NdP5 in P21/m was studied in HSE06 hybrid DFT (remark: 4f levels left out), where its theoretical E_g (direct) equals 1.43 eV. CaMoO6Sr2 in C2/m was studied in HSE06 hybrid DFT, where its theoretical E_g (direct) equals 3.71 eV and its theoretical fundamental gap including spin–orbit effects equals 3.68 eV. In the lab, CaMoO6Sr2 (P21/c) shows a band gap of 2.7 eV (powder, diffuse reflectance) and an optical gap of 2.7 eV (at room temperature, from the onset of optical absorption). Within HSE06 hybrid DFT, CaPaS6Sc2 in R3 is found to have a theoretical E_g (direct) of 2.12 eV. Cd3F8Tl2 in C2/m was studied in HSE06 hybrid DFT, where its theoretical E_g (direct) equals 4.40 eV, its theoretical fundamental gap including spin–orbit effects equals 4.25 eV and its theoretical direct band gap with SOC equals 4.34 eV.